First-principles data

Y4AsP2Se (space group P2/m), +1.5% biaxial strain in the (001) plane, other dimensions held by PET-OMat-S (machine-learned potential) (remark: without LO-TO splitting) -> ω_max(Γ) 283 1/cm
cubic perovskite BaZrO3, [110], [001] shear strain component = +3% by r2SCAN (remark: without LO-TO splitting) -> ω_max(Γ) 505 1/cm [experimental value: unstrained BaZrO3 (cubic perovskite, Pm-3m): highest zone-centre phonon 516 cm⁻¹ (single crystal, infrared reflectivity with Kramers-Kronig analysis)]
Cs2NbOCl5 (space group I4mm) by r²SCAN+D3(BJ) (remark: without LO-TO splitting) -> ω_max(Γ) 928 1/cm
Mg3Ga (space group Pm-3m) by optPBE-vdW (remark: without LO-TO splitting) -> ω_max(Γ) 260 1/cm
CuAu-ordered AgInSe2 (space group P-4m2) by PBEsol (remark: without LO-TO splitting) -> ω_max(Γ) 204 1/cm [experimental value: AgInSe2 (I-42d): highest zone-centre phonon 219 cm⁻¹ (single crystal, polarised far-infrared reflectivity at room temperature)]
MgIn8 (space group I4/mmm) by PBEsol (remark: without LO-TO splitting) -> ω_max(Γ) 156 1/cm
VIr2Rh (space group P4/mmm), -1% (110) biaxial strain by PBEsol (remark: without LO-TO splitting) -> ω_max(Γ) 235 1/cm
Pb4SnS4Se (space group R-3m), -2% biaxial strain in the (0001) plane by PBEsol (remark: without LO-TO splitting) -> ω_max(Γ) 234 1/cm
NiAs-type IrSn (space group P63/mmc), at 1.5 GPa by GAM (remark: without LO-TO splitting) -> ω_max(Γ) 162 1/cm
Ga3AlNAs3 (space group Cm) by PBEsol (remark: without LO-TO splitting) -> ω_max(Γ) 606 1/cm
Lu2Si2O7 (space group C2/m) by PBEsol (remark: without LO-TO splitting) -> ω_max(Γ) 1080 1/cm
Zr2V3Ir (space group R-3m) by HSEsol (remark: without LO-TO splitting) -> ω_max(Γ) 359 1/cm
AgHgInS3 (space group Cm) by PET-OMat-S (machine-learned potential) (remark: without LO-TO splitting) -> ω_max(Γ) 305 1/cm
Ti2MoAl5 (space group I4/mmm) by PET-OMAD-S (machine-learned potential) (remark: without LO-TO splitting) -> ω_max(Γ) 340 1/cm
Cd3ZnO4 (space group P-43m), -1% (110) biaxial strain by WC (remark: without LO-TO splitting) -> ω_max(Γ) 518 1/cm
La3Y3Zn3AlTl2 (space group Imm2) by PBEsol (remark: without LO-TO splitting) -> ω_max(Γ) 239 1/cm
Au2ZnSnTe4 (space group I-4) by PBEsol (remark: without LO-TO splitting) -> ω_max(Γ) 175 1/cm
CuAu-ordered CuInS2 (space group P-4m2), -1.5% biaxial strain in the (110) plane by HSE06 (remark: without LO-TO splitting) -> ω_max(Γ) 313 1/cm [experimental value: unstrained CuInS2 (I-42d): highest zone-centre phonon 328 cm⁻¹ (infrared spectroscopy)]
Sr2Ag2NiO2Se2 (space group I4/mmm) by PET-OMat-S (machine-learned potential) (remark: without LO-TO splitting) -> ω_max(Γ) 435 1/cm
Sr3Si5 (space group P-62m) by PET-OMAD-S (machine-learned potential) (remark: without LO-TO splitting) -> ω_max(Γ) 439 1/cm
Pd3In (space group Pm-3m), (111)-plane biaxial strain: +1.5%, cell clamped out of plane by HSE06 (remark: without LO-TO splitting) -> ω_max(Γ) 180 1/cm
TiRuTe (space group F-43m), at the lattice parameters of TiFeTe by PBEsol (remark: without LO-TO splitting) -> ω_max(Γ) 305 1/cm
ZrGaTl2 (space group I4/mmm) by r2SCAN (remark: without LO-TO splitting) -> ω_max(Γ) 164 1/cm
HfRhPt (space group Imm2) by PET-OMAD-S (machine-learned potential) (remark: without LO-TO splitting) -> ω_max(Γ) 176 1/cm
Au2AgZn (space group P4/mmm) by AM05 (remark: without LO-TO splitting) -> ω_max(Γ) 178 1/cm
La3YLu2Se3S3 (space group Cm) by PBEsol (remark: without LO-TO splitting) -> ω_max(Γ) 301 1/cm
InGa3Sb2As2 (space group R3m) by PET-MAD-S 1.6 (machine-learned potential) (remark: without LO-TO splitting) -> ω_max(Γ) 258 1/cm
hcp Lu, (11-20)-plane biaxial strain: +3%, cell clamped out of plane by PET-OMat-S (machine-learned potential) (remark: without LO-TO splitting) -> ω_max(Γ) 103 1/cm
LiRh2Al (space group Fm-3m) by PET-OMat-S (machine-learned potential) (remark: without LO-TO splitting) -> ω_max(Γ) 441 1/cm
MoSnSSe3 (space group P3m1) by rVV10 (remark: without LO-TO splitting) -> ω_max(Γ) 365 1/cm
BeS (space group P-3m1), -3% (0001) biaxial strain by rVV10 (remark: without LO-TO splitting) -> ω_max(Γ) 636 1/cm
Al3B2As5 (space group Imm2), at the lattice parameters of Ga3B2As5 by PET-OMat-S+D3(BJ) (machine-learned potential) (remark: without LO-TO splitting) -> ω_max(Γ) 612 1/cm